Computed values

AlBe2MnNb2 [Cmcm] was studied in GGA-PBEsol, where its V/N equals 12.8 A^3/atom. Within r²SCAN, Mg3O5Zr [P-1] is found to have a V/N of 10.7 A^3/atom. Within r²SCAN, FN4SiY3 [P63mc] is found to have a V/N of 13.5 A^3/atom. Within r2SCAN+rVV10, Cu3N3Nb2S [Amm2] is found to have a V/N of 11.4 A^3/atom. Within r²SCAN, K2Nd2OSb2 [I4/mmm] is found to have a V/N of 31.9 A^3/atom. Within HSE06, Al6O16TaV3 [P-1] is found to have a V/N of 9.3 A^3/atom. copper(I) ferrite (CuFeO2) [I-42d] was studied in r2SCAN+U, where its V/N equals 11.7 A^3/atom. As measured, CuFeO2 (R-3m) has a volume of 11.41 Å³/atom (diffraction). HfO8SiSr4 [Cmmm] was studied in r²SCAN, where its V/N equals 13.4 A^3/atom. InN4Y3 [P2/m] was studied in r²SCAN, where its V/N equals 14.9 A^3/atom. Within r2SCAN+rVV10, BiFO6P2 [P-1] is found to have a V/N of 14.6 A^3/atom. Within r²SCAN, O14Sb3Y5 [Pm] is found to have a V/N of 13.5 A^3/atom. Within r2SCAN+rVV10, Ag2ZnSnS3 [P21] is found to have a V/N of 21.5 A^3/atom.